Simulation summary

InP, under uniaxial strain of -1% in the [111] direction by PBEsol -> GH 32.28 GPa, Young's modulus E in the Hill approximation 83.73 GPa, energy relative to the unstrained structure 0.909 meV per atom, σ_uniaxial (tensile > 0) -1.087 GPa, Voigt-Reuss-Hill Poisson ratio ν_VRH 0.297 [measured: InP (zincblende, F-43m): Poisson's ratio = 0.37 (single crystal, 300 K, stress and strain within (111) plane, derived from measured elastic constants, ultrasound velocity); unstrained InP (F-43m): shear modulus = 34.3 GPa (isotropic average of measured elastic constants); unstrained InP (zincblende, F-43m): Young's modulus = 92 GPa (single crystal, 300 K, any direction within (111) plane, derived from measured elastic constants, ultrasound velocity)]
rock salt MgTe by PBE -> GH 31.19 GPa, Young's modulus E in the Hill approximation 76.44 GPa, elastic tensor component C11 90.28 GPa, elastic tensor component C12 24.44 GPa, elastic tensor component C44 30.09 GPa